formula  space group  system  method  remark  result  expt.
BaNiSn2Ge  I4mm  on the lattice of SrNiSn2Ge  DFT-PBEsol  -  resistivity at 300 K 21 μΩ cm  -
SnCaTeO6  P312, No. 149  -  DFT-PBEsol  without LO-TO splitting  highest zone-center phonon frequency 661 cm⁻¹  -
Fe2CaSiP  I4mm, No. 107  -  DFT-PBEsol  -  volume 14 Å³ per atom  -
GaAl3InCuO8  R3m, No. 160  -  DFT-PBEsol  -  shear modulus (Hill average) 55.70 GPa; Young's modulus (Hill average) 151.8 GPa; highest zone-centre vibration of the computed cell 749.9 cm⁻¹; energy of mixing from CuInAl4O8 and CuInGa4O8 in the F-43m structure 3.010 meV/atom; Poisson's ratio (Hill average) 0.362; longitudinal speed of sound in a polycrystal 6.955 km/s  -
ZnCd2CaO4  Imma, No. 74  -  DFT-PBEsol  without LO-TO splitting  highest zone-center phonon frequency 503 cm⁻¹  -
K3PS3  R3m, No. 160  -  DFT-PBEsol  -  bulk modulus 18 GPa  -
Ti2CuSn  P4/mmm  -  DFT-HSE06  -  bulk modulus 124 GPa  -
MgCdBaTe3  Cmcm, No. 63  -  PET-MAD-S 1.6 (machine-learned potential)  -  bulk modulus 32 GPa  -
monoclinic HfO2  P21/c  at 4 GPa  DFT (LDA)  -  computed smallest direct gap 3.909 eV  HfO2 (monoclinic, P21/c) at ambient pressure: smallest direct gap 5.61 eV (powder, 300 K, diffuse reflectance)
AlIrMo6  Pm-3, No. 200  -  PET-MAD-S 1.6 (machine-learned potential)  -  bulk modulus 199 GPa  -
YSAt  P21/m  -  DFT (LDA)  -  formation energy -1.8 eV per atom  -
Cd4MgS5  R3m, No. 160  ε_biax = -3.6% in the (11-20) plane  PBE0  -  volume 24 Å³ per atom  -
ZnHgCd4S6  P3m1, No. 156  -  r2SCAN+SOC  -  volume 24 Å³ per atom  -
ZnMg3O4  P4/nmm, No. 129  ε_biax = -0.75% in the (001) plane  rigid-ion Morse (force field)  -  energy relative to the unstrained cell 1.124 meV/atom; mean in-plane stress, positive in tension -2.605 GPa  -
Ag2B2S3Se  C2, No. 5  -  DFT-PBEsol  -  formation energy -0.2 eV per atom  -
SOBr2  P21/m, No. 11  -  rVV10  -  bulk modulus 12 GPa  -
In4HgP4S  R3m, No. 160  -  SevenNet-0+D3(BJ) (machine-learned potential)  -  shear modulus (Hill average) 21.72 GPa; Young's modulus (Hill average) 58.17 GPa; elastic constant C11 92.15 GPa; elastic constant C12 43.92 GPa; elastic constant C13 42.49 GPa; elastic constant C33 99.71 GPa  -
Ta3CN2  Amm2, No. 38  -  DFT-HSE06  -  lowest optical phonon at the zone centre (negative if imaginary) 136.3 cm⁻¹  -
Fe2Pt5Ni  I4/mmm, No. 139  -  HISS  -  volume 14 Å³ per atom  -
ReHfS2Te2  P3m1, No. 156  -  TM  -  density of states within about 0.2 eV of the Fermi level 0.602 states/eV per atom  -
MgAu2SiSe2Te2  C2, No. 5  -  PET-OMAD-S+D3(BJ) (machine-learned potential)  -  bulk modulus 39 GPa  -
MgLi5  P-62m  -  DFT-PBEsol  without LO-TO splitting  highest zone-center phonon frequency 321 cm⁻¹  -
SnZr2N  P63/mmc, No. 194  -  DFT-PBEsol  -  density of states within about 0.2 eV of the Fermi level 0.424 states/eV per atom; shear modulus (Hill average) 77.20 GPa; Young's modulus (Hill average) 198.0 GPa; elastic constant C11 232.8 GPa; elastic constant C12 101.6 GPa; elastic constant C13 109.2 GPa  -
Al5Ni4Co  P4/mmm, No. 123  -  DFT-r2SCAN  -  volume 12 Å³ per atom  -
Al3BN2P2  P-4m2, No. 115  -  PET-OMat-S+D3(BJ) (machine-learned potential)  -  lowest optical phonon at the zone centre (negative if imaginary) 168.6 cm⁻¹  -
GaCuSe2  P42/m, No. 84  -  PET-OMAD-S (machine-learned potential)  -  elastic constant C11 9.70 GPa; elastic constant C12 3.92 GPa; elastic constant C13 1.92 GPa; elastic constant C33 43.85 GPa; elastic constant C44 -4.61 GPa  -
RhKSe2  R-3m, No. 166  -  DFT-PBEsol  -  mean electron effective mass 0.28 electron masses  -
AgAu3  P-6m2, No. 187  -  DFT-HSE06  -  formation energy 0.0 eV per atom  -
Ga2RhAl3  Immm, No. 71  -  r2SCAN+rVV10  -  volume 16 Å³ per atom  -
fergusonite NbLuO4  -  ε_biax = -1% in the (001) plane  DFT-HSE06  -  computed band gap 5.2 eV  -
Li2RbCsS2  P4mm, No. 99  -  DFT-r2SCAN  -  mean lattice thermal conductivity at 300 K 1.725 W/(m K); lattice thermal conductivity across the c axis at 300 K 2.155 W/(m K); lattice thermal conductivity along the c axis at 300 K 0.865 W/(m K); mean lattice thermal conductivity at 300 K with a single isotope of each element 1.735 W/(m K)  -
ScLu2F9  R-3, No. 148  -  HSE06+BSE  doubtful  binding energy of the lowest direct exciton 2.376 eV; energy of the lowest bright exciton 6.298 eV; refractive index at 589 nm with excitons 1.585  -